With r2SCAN meta-GGA, we obtain for NaBe2BO3F2 [R32] (remark: doubtful: it relaxed to a cell whose proportions differ from the given one's by over 8%) a formation energy of -3.00 eV/atom.
With rigid-ion Morse (force field), we obtain for GeSi$_{3}$O$_{8}$ [Immm, #71] (under 8 GPa pressure) a volume of 8.4 Å³/atom.
With GFN1-xTB (tight binding), we obtain for B$_{6}$N$_{5}$As [R32, #155] a lowest optical phonon at the zone centre (negative if imaginary) of -208.4 cm⁻¹.
With GLLB-SC, we obtain for a 2D sheet of Mo$_{2}$SeS$_{3}$ (isotropic in-plane strain of +1.6%) an electron effective mass of 0.42 m_e.
With DFT-LDA, we obtain for La$_{2}$TiVO$_{6}$ [Fm$\bar{3}$m, #225] a magnetic moment of 0.10 μB/atom.
Calculations on Co$_{2}$PtNiGe$_{8}$ [C2/m, #12] with r2SCAN meta-GGA yield a volume of 15.6 Å³/atom.
With DFT (PBE), we obtain for TaMoRuCo [Pmmm, #47] a formation energy of -0.05 eV/atom.
With MACE-MPA-0 (machine-learned potential), we obtain for MgNd$_{2}$Cu$_{2}$ [P4/mbm, #127] ((001) biaxial strain, ε = -0.8%) a volume of 23.3 Å³/atom. When unstrained MgNd2Cu2 (P4/mbm) is measured, the volume is 23.26 Å³/atom (diffraction).
Calculations on Au$_{2}$CuAl [P$\bar{6}$m2, #187] (under 4 GPa pressure) with DFT (PBE) yield a volume of 15.6 Å³/atom.
With GW (G₀W₀@PBEsol), we obtain for wurtzite GaSb [P63mc] (at 2 GPa) a computed band gap of 0.67 eV. When GaSb (P63mc) is measured, the band gap is 0.84 eV (nanostructure, monochromated valence EELS onset).
Calculations on Ca$_{2}$ScNbO$_{6}$ [Pmm2, #25] with DFT-LDA (remark: doubtful) yield a hole mass (harmonic mean over directions) of 1.570 m_e.
Calculations on a 2D sheet of zirconium diselenide (at the lattice parameters of PtSe$_{2}$) with revPBE yield an electron affinity of 5.06 eV.
With PET-MAD-S 1.6 (machine-learned potential), we obtain for TiMoN$_{2}$ [P$\bar{6}$m2, #187] (remark: without LO-TO splitting) a highest zone-center phonon of 603 cm-1.
Calculations on Zn$_{8}$SnSiGe$_{2}$ [I4/mmm, #139] with optB88-vdW (remark: doubtful: it includes the strain energy of another functional's geometry) yield a formation energy of 0.15 eV/atom.
With DFT (PBEsol), we obtain for MgZr [R-3m] a density of states within about 0.2 eV of the Fermi level of 0.572 states/eV per atom and a mean Fermi velocity of 4.313 10⁵ m/s.
With DFT (PBE), we obtain for MnFePtCo$_{9}$ [P3m1, #156] ((0001) biaxial strain, ε = +1%) a strain normal to the (0001) plane of -0.567 %.
With DFT (PBEsol), we obtain for RbCeOSe [Pmm2, #25] ((001) biaxial strain, ε = +2.4%) a longest distance from O to its first shell of neighbours of 2.192 Å and a strain normal to the (001) plane of -3.489 %.
With HSE06@PBE, we obtain for magnesium telluride [P6$_{4}$22, #181] a computed band gap of 2.40 eV. In the lab, MgTe (phase not stated) shows a band gap of 3.6 eV.
Calculations on Au$_{3}$CuSn$_{4}$ [P2/m, #10] ((010) biaxial strain, ε = -1.6%) with PBE+D3 yield a density of states within about 0.2 eV of the Fermi level of 0.332 states/eV per atom.
With LDA+SOC, we obtain for a 2D sheet of TiSnSe$_{4}$ (isotropic in-plane strain of -1%) a computed band gap of 0.00 eV.
With r2SCAN meta-GGA, we obtain for LaBMnO5 [P3_1] a magnetic moment of 0.38 μB/atom.
With r2SCAN+rVV10, we obtain for silicon carbide [P6$_{3}$/mmc, #194] (under 4 GPa pressure) a volume of 13.4 Å³/atom. Measurements on SiC (R3m) at ambient pressure find a volume of 10.33 Å³/atom (diffraction).
With PET-MAD-S 1.6+D3(BJ) (machine-learned potential), we obtain for InGa$_{3}$S$_{4}$ [P3m1, #156] a shear modulus (Hill average) of 21.55 GPa, a Young's modulus (Hill average) of 54.33 GPa, an elastic constant C11 of 107.6 GPa, an elastic constant C12 of 34.67 GPa, an elastic constant C13 of 11.82 GPa and an elastic constant C33 of 46.38 GPa.
Calculations on KSrCO$_{3}$F [P$\bar{6}$m2, #187] ((0001) biaxial strain, ε = -1%) with WC yield a computed smallest direct gap of 4.252 eV. Experimentally, unstrained KSrCO3F (P-6m2) has an optical gap of 6.36 eV (single crystal, UV transmission cut-off wavelength).